{"formula": "Mn(PO4)(OH)", "sg": "P-1", "xc": "r2SCAN+U", "volume [Å³ per atom]": 10.0}
{"formula": "Ca5Al2", "sg": "R-3m", "xc": "r²SCAN", "volume [Å³ per atom]": 32.2}
{"formula": "LaYZn2Ga2", "sg": "P3m1", "xc": "r²SCAN", "volume [Å³ per atom]": 21.6}
{"formula": "Sc3Pd12Sb", "sg": "P4/mmm", "xc": "r²SCAN", "volume [Å³ per atom]": 15.8}
{"formula": "MgAl2TeO6", "sg": "C2/c", "xc": "r²SCAN", "volume [Å³ per atom]": 11.5}
{"formula": "Cr4Mn2Ga3C3", "sg": "C2/c", "xc": "r²SCAN", "volume [Å³ per atom]": 11.5}
{"formula": "K5SiO4(OH)", "sg": "C2/m", "xc": "r²SCAN", "volume [Å³ per atom]": 16.5}
{"formula": "RaPo", "sg": "Fm-3m", "xc": "r2SCAN+rVV10", "volume [Å³ per atom]": 49.6}
{"formula": "EuBr3·6H2O", "sg": "P2/c", "xc": "r2SCAN+rVV10", "volume [Å³ per atom]": 12.2, "experiment": "volume 12.55 Å³/atom (293 K, diffraction)"}
{"formula": "HfZrMnRh", "sg": "F-43m", "xc": "r²SCAN", "volume [Å³ per atom]": 16.6}
{"formula": "sodium thioarsenite", "sg": "P213", "xc": "r²SCAN", "volume [Å³ per atom]": 22.2, "experiment": "volume 22.45 Å³/atom (diffraction)"}
{"formula": "LiTiF4", "sg": "Cmmm", "xc": "r2SCAN+U", "volume [Å³ per atom]": 11.1}
{"formula": "Cd2NiTeO6", "sg": "P21/c", "xc": "r2SCAN+U", "volume [Å³ per atom]": 11.4}
{"formula": "NbRhAs", "sg": "Pnma", "xc": "r²SCAN", "volume [Å³ per atom]": 15.4}
{"formula": "Fe2NiInN", "sg": "P4/mmm", "xc": "r²SCAN", "volume [Å³ per atom]": 11.8}
{"formula": "Ba4AsSe3", "sg": "I4/mmm", "xc": "r2SCAN+rVV10", "volume [Å³ per atom]": 36.3}
{"formula": "YZrFe10", "sg": "Pmmm", "xc": "r²SCAN", "volume [Å³ per atom]": 14.4}
{"formula": "potassium hexafluoromanganate(IV)", "sg": "Fm-3m", "xc": "r2SCAN+U", "volume [Å³ per atom]": 14.9}
{"formula": "V3Mo(PO4)6", "sg": "P1", "xc": "r2SCAN+U", "volume [Å³ per atom]": 12.9}
{"formula": "ZrPdIn5", "sg": "P4/mmm", "xc": "r²SCAN", "volume [Å³ per atom]": 22.2}
{"formula": "VNiPt", "sg": "Imm2", "xc": "r²SCAN", "volume [Å³ per atom]": 12.8}
{"formula": "Hf3Pd4In", "sg": "P4/mmm", "xc": "r²SCAN", "volume [Å³ per atom]": 18.0}
{"formula": "Y3NiPd2", "sg": "P21/m", "xc": "r²SCAN", "volume [Å³ per atom]": 21.6}
{"formula": "TlGdTe2", "sg": "R-3m", "xc": "r2SCAN+rVV10", "volume [Å³ per atom]": 34.6}